Computed values

When zirconium titanate (space group P2/c) (-1.2% biaxial strain in the (001) plane) is calculated with DFT (PBE), the theoretical direct gap Eg,dir is 2.987 eV. Experimentally, unstrained ZrTiO4 (alloy, Pbcn) has a band gap of 3.65 eV (diffuse reflectance at room temperature).
We ran optB88-vdW on beta-brass (CuZn) (space group Pm-3m) and found that its cell volume per atom is 13 Å³/atom. Experimentally, CuZn (Pm-3m) has a volume of 12.77 Å³/atom (diffraction).